crystal & symmetry & case & expt. & functional & result \\
\hline
antifluorite magnesium plumbide & - & - & shear modulus = 28.3 GPa, Young's modulus = 68.2 GPa, C11 = 71.7 GPa, C12 = 22.1 GPa, C44 = 30.9 GPa, Poisson's ratio = 0.21 & MACE-MPA-0 (machine-learned potential) & G$_{VRH}$ 14.02 GPa; Young's modulus E in the Hill approximation 36.80 GPa; elastic tensor component C$_{11}$ 47.61 GPa; elastic tensor component C$_{12}$ 25.12 GPa; elastic tensor component C$_{44}$ 16.26 GPa; Poisson's ratio (Voigt–Reuss–Hill average) 0.312 \\
CaGe$_{2}$ (calcium digermanide) & P$\bar{3}$m1, No. 164 & - & - & LDA & G$_{VRH}$ 28.49 GPa; Young's modulus E in the Hill approximation 73.22 GPa; E − E(R$\bar{3}$m) 12.15 meV per atom; Poisson's ratio (Voigt–Reuss–Hill average) 0.285; longitudinal wave speed c$_{L}$ in a polycrystal 4.490 km s⁻¹; transverse wave speed c$_{T}$ in a polycrystalline solid 2.463 km s⁻¹ \\
ordered Na$_{1.5}$Li$_{1.5}$Bi & P3m1, No. 156 & - & - & PBE & G$_{VRH}$ 10.35 GPa; Young's modulus E in the Hill approximation 26.33 GPa; elastic tensor component C$_{11}$ 36.67 GPa; elastic tensor component C$_{12}$ 18.43 GPa; elastic tensor component C$_{13}$ 3.71 GPa \\
ordered Ga$_{0.5}$Al$_{0.5}$N & P3m1, No. 156 & - & - & PBEsol & G$_{VRH}$ 113.0 GPa; Young's modulus E in the Hill approximation 284.4 GPa; elastic tensor component C$_{11}$ 363.3 GPa; elastic tensor component C$_{12}$ 132.7 GPa; elastic tensor component C$_{13}$ 97.58 GPa \\
Al$_{2}$Ga$_{5}$P$_{2}$As$_{5}$ & R3m, No. 160 & - & - & GFN1-xTB (tight binding) & G$_{VRH}$ 31.73 GPa; Young's modulus E in the Hill approximation 81.00 GPa; elastic tensor component C$_{11}$ 109.1 GPa; elastic tensor component C$_{12}$ 39.83 GPa; elastic tensor component C$_{13}$ 32.72 GPa; elastic tensor component C$_{33}$ 114.9 GPa \\
Al$_{6}$AgCo$_{3}$Pt$_{2}$ & P$\bar{3}$m1, No. 164 & - & - & PET-OMat-S (machine-learned potential) & G$_{VRH}$ 42.44 GPa; Young's modulus E in the Hill approximation 116.6 GPa; elastic tensor component C$_{11}$ 246.2 GPa; elastic tensor component C$_{12}$ 120.0 GPa; elastic tensor component C$_{13}$ 96.67 GPa; elastic tensor component C$_{33}$ 259.5 GPa \\
hcp Au & P63/mmc & - & Au (Fm-3m): Young's modulus = 80 GPa, Poisson's ratio = 0.44 (annealed); Au (fcc, Fm-3m): shear modulus = 27 GPa; Au (phase not stated): longitudinal speed of sound = 3.24 km/s (plate (bulk) velocity), transverse speed of sound = 1200 m/s (from measured elastic properties) & PET-OMAD-S (machine-learned potential) & G$_{VRH}$ 26.12 GPa; Young's modulus E in the Hill approximation 74.34 GPa; energy relative to the face-centred cubic (fcc) structure 5.08 meV per atom; Poisson's ratio (Voigt–Reuss–Hill average) 0.423; longitudinal wave speed c$_{L}$ in a polycrystal 3.189 km s⁻¹; transverse wave speed c$_{T}$ in a polycrystalline solid 1.164 km s⁻¹ \\
Ta$_{2}$SrBaO$_{6}$ & P4/mmm, No. 123 & - & - & MACE-MPA-0 (machine-learned potential) & G$_{VRH}$ 71.32 GPa; Young's modulus E in the Hill approximation 187.9 GPa; elastic tensor component C$_{11}$ 321.2 GPa; elastic tensor component C$_{12}$ 97.06 GPa; elastic tensor component C$_{13}$ 95.61 GPa; elastic tensor component C$_{33}$ 320.3 GPa \\
AuAsP$_{2}$S$_{7}$ & C2, No. 5 & - & - & SevenNet-l3i5+D3(BJ) (machine-learned potential) & G$_{VRH}$ 10.78 GPa; Young's modulus E in the Hill approximation 28.31 GPa; Poisson's ratio (Voigt–Reuss–Hill average) 0.314; longitudinal wave speed c$_{L}$ in a polycrystal 3.245 km s⁻¹; transverse wave speed c$_{T}$ in a polycrystalline solid 1.691 km s⁻¹; Debye temperature Θ$_{D}$ from the average sound velocity 199.9 K \\
TaSi$_{3}$C$_{2}$Ge$_{2}$ & P3m1, No. 156 & - & - & PET-MAD-S 1.6 (machine-learned potential) & G$_{VRH}$ 53.76 GPa; Young's modulus E in the Hill approximation 140.6 GPa; elastic tensor component C$_{11}$ 179.9 GPa; elastic tensor component C$_{12}$ 68.12 GPa; elastic tensor component C$_{13}$ 90.12 GPa; elastic tensor component C$_{33}$ 268.7 GPa \\
Co$_{3}$Nb$_{3}$Ge$_{2}$Si & P$\bar{6}$, No. 174 & - & - & MACE-MPA-0 (machine-learned potential) & G$_{VRH}$ 78.09 GPa; Young's modulus E in the Hill approximation 207.2 GPa; elastic tensor component C$_{11}$ 257.8 GPa; elastic tensor component C$_{12}$ 141.6 GPa; elastic tensor component C$_{13}$ 178.5 GPa; elastic tensor component C$_{33}$ 301.5 GPa \\
Ni$_{9}$PdFeMn & Amm2, No. 38 & - & - & PET-OMat-S (machine-learned potential) & G$_{VRH}$ 85.36 GPa; Young's modulus E in the Hill approximation 221.5 GPa \\
GaSb (gallium antimonide) & - & - & shear modulus = 34.2 GPa (isotropic average of measured elastic constants), Young's modulus = 76 GPa (sphalerite), C11 = 88.4 GPa (at 298 K, from ultrasonic wave velocities), C12 = 40.2 GPa (300 K), C44 = 43.3 GPa (zincblende, single crystal), Poisson's ratio = 0.3 (sphalerite) & PET-OMat-S (machine-learned potential) & G$_{VRH}$ 30.32 GPa; Young's modulus E in the Hill approximation 74.48 GPa; elastic tensor component C$_{11}$ 74.48 GPa; elastic tensor component C$_{12}$ 31.29 GPa; elastic tensor component C$_{44}$ 38.05 GPa; Poisson's ratio (Voigt–Reuss–Hill average) 0.228 \\
ordered ZrS$_{1.75}$Se$_{0.25}$ & R3m, No. 160 & - & - & PET-MAD-S 1.6 (machine-learned potential) & G$_{VRH}$ 28.31 GPa; Young's modulus E in the Hill approximation 69.53 GPa; elastic tensor component C$_{11}$ 82.29 GPa; elastic tensor component C$_{12}$ 23.37 GPa; elastic tensor component C$_{13}$ 20.16 GPa; elastic tensor component C$_{33}$ 91.44 GPa \\
ordered AlAs$_{0.5}$Sb$_{0.5}$ & P3m1, No. 156 & - & - & PET-OMAD-S+D3(BJ) (machine-learned potential) & G$_{VRH}$ 29.28 GPa; Young's modulus E in the Hill approximation 75.92 GPa; elastic tensor component C$_{11}$ 101.5 GPa; elastic tensor component C$_{12}$ 45.02 GPa; elastic tensor component C$_{13}$ 36.01 GPa; elastic tensor component C$_{33}$ 123.3 GPa \\
MoPb2 & P6222 & - & - & PBE & G$_{VRH}$ 37.46 GPa; Young's modulus E in the Hill approximation 98.46 GPa; elastic tensor component C$_{11}$ 121.0 GPa; elastic tensor component C$_{12}$ 57.15 GPa; elastic tensor component C$_{13}$ 67.97 GPa; elastic tensor component C$_{33}$ 187.5 GPa \\
PdNi7 & C2/m & - & - & EAM (force field) & G$_{VRH}$ 74.53 GPa; Young's modulus E in the Hill approximation 195.8 GPa \\
Ni$_{3}$Pt$_{3}$Pd$_{2}$ & Pmmm, No. 47 & - & - & EAM (force field) & G$_{VRH}$ 60.96 GPa; Young's modulus E in the Hill approximation 167.3 GPa \\
Zn$_{3}$Cd$_{2}$S$_{3}$Se$_{2}$ & R3m, No. 160 & - & - & PET-MAD-S 1.6 (machine-learned potential) & G$_{VRH}$ 23.10 GPa; Young's modulus E in the Hill approximation 61.58 GPa \\
Si (silicon) & C2/m, No. 12 & - & Si (Fd-3m): shear modulus = 64.1 GPa, Young's modulus = 163 GPa, longitudinal speed of sound = 8.95 km/s (298 K, isotropic average from elastic moduli), transverse speed of sound = 5.34 km/s; Si (cubic, Fd-3m): Knoop hardness = 1150 kgf/mm² (298 K); Si (diamond cubic, Fd-3m): Poisson's ratio = 0.28 (300 K, (100) orientation) & PET-OMAD-S (machine-learned potential) & G$_{VRH}$ 47.42 GPa; Young's modulus E in the Hill approximation 119.1 GPa; Poisson's ratio (Voigt–Reuss–Hill average) 0.256; estimated Vickers hardness (empirical correlation) 7.160 GPa; longitudinal wave speed c$_{L}$ in a polycrystal 8.032 km s⁻¹; transverse wave speed c$_{T}$ in a polycrystalline solid 4.601 km s⁻¹ \\
zincblende mercuric selenide & - & - & shear modulus = 14.8 GPa (isotropic average of measured elastic constants), C11 = 62.2 GPa (ultrasonic wave velocities), C12 = 46.4 GPa (ultrasonic), C44 = 22 GPa (cubic), Poisson's ratio = 0.361 (isotropic average of measured elastic constants) & r2SCAN & G$_{VRH}$ 13.71 GPa; Young's modulus E in the Hill approximation 37.69 GPa; elastic tensor component C$_{11}$ 59.37 GPa; elastic tensor component C$_{12}$ 45.15 GPa; elastic tensor component C$_{44}$ 21.24 GPa; Poisson's ratio (Voigt–Reuss–Hill average) 0.374 \\
Ga6Al2SbAs7 & P3m1 & - & - & MACE-MPA-0 (machine-learned potential) & G$_{VRH}$ 30.72 GPa; Young's modulus E in the Hill approximation 79.80 GPa; elastic tensor component C$_{11}$ 108.4 GPa; elastic tensor component C$_{12}$ 49.94 GPa; elastic tensor component C$_{13}$ 35.59 GPa; elastic tensor component C$_{33}$ 136.4 GPa \\
CdHgZn2S4 & P3m1 & - & - & SevenNet-0 (machine-learned potential) & G$_{VRH}$ 19.73 GPa; Young's modulus E in the Hill approximation 52.97 GPa; elastic tensor component C$_{11}$ 81.07 GPa; elastic tensor component C$_{12}$ 44.94 GPa; elastic tensor component C$_{13}$ 37.74 GPa; elastic tensor component C$_{33}$ 103.2 GPa \\
HgCd$_{3}$S$_{2}$Se$_{2}$ & Pm, No. 6 & - & - & Stillinger-Weber (force field) & G$_{VRH}$ 31.74 GPa; Young's modulus E in the Hill approximation 80.58 GPa; Poisson's ratio (Voigt–Reuss–Hill average) 0.269; longitudinal wave speed c$_{L}$ in a polycrystal 4.095 km s⁻¹; transverse wave speed c$_{T}$ in a polycrystalline solid 2.300 km s⁻¹; Debye temperature Θ$_{D}$ from the average sound velocity 256.3 K \\
Ru$_{3}$CoSi$_{8}$ & Pm$\bar{3}$m, No. 221 & - & - & PET-OMat-S (machine-learned potential) & G$_{VRH}$ 43.72 GPa; Young's modulus E in the Hill approximation 119.8 GPa; elastic tensor component C$_{11}$ 194.5 GPa; elastic tensor component C$_{12}$ 132.6 GPa; elastic tensor component C$_{44}$ 55.09 GPa \\
zincblende Si$_{0.5}$Ge$_{0.5}$ & - & at a pressure of 4 GPa & - & r2SCAN & G$_{VRH}$ 66.50 GPa; Young's modulus E in the Hill approximation 163.8 GPa; elastic tensor component C$_{11}$ 167.3 GPa; elastic tensor component C$_{12}$ 68.83 GPa; elastic tensor component C$_{44}$ 81.32 GPa \\
ordered ZnSe$_{0.5}$Te$_{0.5}$ & R3m, No. 160 & - & - & LDA & G$_{VRH}$ 28.19 GPa; Young's modulus E in the Hill approximation 73.39 GPa; elastic tensor component C$_{11}$ 105.2 GPa; elastic tensor component C$_{12}$ 41.93 GPa; elastic tensor component C$_{13}$ 36.74 GPa \\
CuNiCo$_{2}$ & P$\bar{6}$m2, No. 187 & - & - & SevenNet-0 (machine-learned potential) & G$_{VRH}$ 65.22 GPa; Young's modulus E in the Hill approximation 178.4 GPa; elastic tensor component C$_{11}$ 337.0 GPa; elastic tensor component C$_{12}$ 214.1 GPa; elastic tensor component C$_{13}$ 144.4 GPa; elastic tensor component C$_{33}$ 351.8 GPa \\
Ni$_{3}$Pd$_{3}$Mn$_{2}$ & P4mm, No. 99 & - & - & PET-OMat-S (machine-learned potential) & G$_{VRH}$ 69.13 GPa; Young's modulus E in the Hill approximation 179.7 GPa; elastic tensor component C$_{11}$ 209.0 GPa; elastic tensor component C$_{12}$ 115.8 GPa; elastic tensor component C$_{13}$ 125.5 GPa; elastic tensor component C$_{33}$ 191.7 GPa \\
SnFe$_{3}$ & Pm$\bar{3}$m, No. 221 & constrained to the Fe$_{3}$Ga lattice & - & CHGNet 0.3.0 (machine-learned potential) & G$_{VRH}$ 49.39 GPa; Young's modulus E in the Hill approximation 135.5 GPa; elastic tensor component C$_{11}$ 197.0 GPa; elastic tensor component C$_{12}$ 165.5 GPa; elastic tensor component C$_{44}$ 101.0 GPa; Poisson's ratio (Voigt–Reuss–Hill average) 0.372 \\
ordered Mg$_{0.5}$Zn$_{0.5}$Se & R3m, No. 160 & - & - & PBEsol & G$_{VRH}$ 19.96 GPa; Young's modulus E in the Hill approximation 53.43 GPa; elastic tensor component C$_{11}$ 87.58 GPa; elastic tensor component C$_{12}$ 40.65 GPa; elastic tensor component C$_{13}$ 35.74 GPa \\
CdS (cadmium(II) sulfide) & P6$_{3}$mc, No. 186 & constrained to the CdSe lattice & unstrained CdS (P63mc): Young's modulus = 45 GPa, C11 = 85.8 GPa; unstrained CdS (hexagonal, P63mc): shear modulus = 15 GPa (polycrystal, 293 K), C12 = 58.1 GPa (single crystal), C13 = 46.2 GPa (single crystal) & LDA & G$_{VRH}$ 20.55 GPa; Young's modulus E in the Hill approximation 51.80 GPa; elastic tensor component C$_{11}$ 65.24 GPa; elastic tensor component C$_{12}$ 24.43 GPa; elastic tensor component C$_{13}$ 18.11 GPa \\